## rhombohedral elemental bismuth, neutral H in an interstitial position (H_{i}), supercell of 32 atoms
LDA results
average DOS within approximately ±0.4 eV of the Fermi level: 0.258 states/eV per atom

## NaCl-type rubidium hydride
HSE06@PBE results
theoretical width of the largest electronic gap close to E_F: 3.860 eV
theoretical energy separation between the highest filled and lowest empty states: 3.860 eV
experiment: optical gap = 4.91 eV (at an unstated temperature, by optical transmission)

## KAlMo2O8 (potassium aluminium molybdate) (P-3m1)
PBE results
volume: 17 Å3/atom

## ZnBaAsF (P4/nmm)
PBEsol results
heat of formation: -1.9 eV atom⁻¹

## ZrTiO4 (C2/m), (100) surface, 12.2 Å film
PBEsol results
IP: 7.2 eV

## SnHfS4 (P3m1), Hf-site In (In_{Hf}), 1-in-4 replacement
LDA results
theoretical width of the largest electronic gap close to E_F: 0.789 eV
theoretical energy separation between the highest filled and lowest empty states: 0.000 eV

## (0001)-oriented SnMn3 surface (P63/mmc), 8.6-Å-thick slab
PET-OMat-S (machine-learned potential) results
surface energy σ: 1.3 J m-2

## (100)-oriented FeB-type hafnium monosilicide surface, 13.8-Å-thick slab
r2SCAN results
remark: doubtful: it includes the strain energy of another functional's geometry
surface energy σ: 2.6 J m-2

## PdTa2S3Se3 (Cm), sheet, 2 layers
PBE+D3(BJ) results
average nearest-neighbor distance ⟨d_NN⟩: 2.452 Å
thickness d from the bottommost to the topmost atom: 9.727 Å
average interlayer distance d: 5.945 Å

## Cu2BaB2O6 (I4/mcm)
PBE results
remark: not the ground state
heat of formation: -1.9 eV atom⁻¹

## (100)-oriented Cu5Ni surface (C2/m), 4.1-Å-thick slab
PBEsol results
average DOS within approximately ±0.2 eV of the Fermi level: 0.435 states/eV per atom

## HfC (P63mc), neutral C vacancy (site 2 of 2), 32-atom cell, C-rich
PET-OMat-S (machine-learned potential) results
remark: doubtful: it relaxed to a cell whose proportions differ from the given one's by over 8%
ΔE_f: 1.8 eV

## TiSTe (P3m1), sheet, 1L nanosheet
PBE+D3(BJ) results
heat of formation: -1.0 eV atom⁻¹

## GeSi2N4 (P21/m), neutral N monovacancy (V_{N}) (site 2 of 4), 28-atom supercell, elemental reference states
LDA results
ΔE_f: 4.0 eV

## BiSbS3 (P-1), neutral Li interstitial, 30-atom cell, from the pure elements
PET-OMat-S+D3(BJ) (machine-learned potential) results
ΔE_f: -1.5 eV

## ZnHg4CdSe6 (Cm)
PBE+D3(BJ) results
remark: doubtful: it includes the strain energy of another functional's geometry
heat of formation: -0.3 eV atom⁻¹

## NbHf3C4 (R-3m)
AM05 results
average DOS within approximately ±0.4 eV of the Fermi level: 0.231 states/eV per atom

## GeBi2Se2Te2, neutral Te monovacancy (V_{Te}) (6-fold site) in a sheet, 28-atom supercell, elemental reference states
PBE results
ΔE_f: 1.4 eV

## (100)-oriented Pd3Co4 surface (C2/m), 15.6-Å-thick slab
PBEsol results
average nearest-neighbor distance ⟨d_NN⟩: 2.462 Å
film thickness measured between the outermost atomic centers: 15.04 Å
min. internuclear distance: 2.358 Å

## ordered Na2Sr0.5Ca0.5V4O12 (P422)
HSEsol results
remark: doubtful: it includes the strain energy of another functional's geometry
enthalpy of mixing ΔH_mix from the P4/nbm end members Na2SrV4O12 and Na2CaV4O12: 0.933 meV atom⁻¹

## ZrTiN2 (R-3m), W substituting for Ti, 1 in 7
PBEsol results
average DOS within approximately ±0.4 eV of the Fermi level: 0.407 states/eV per atom

## W2MoSi6 (C222), (001) surface, 6.6 Å film
PBE results
WF: 4.3 eV

## HfZrNbN3 (Fmm2)
rSCAN results
theoretical band-gap energy: 0.0 eV

## AlGaNAs (P3m1), neutral Ga monovacancy (V_{Ga}) (4-fold site), 32-atom supercell, elemental reference states
BLYP results
remark: doubtful: it includes the strain energy of another functional's geometry
ΔE_f: -0.2 eV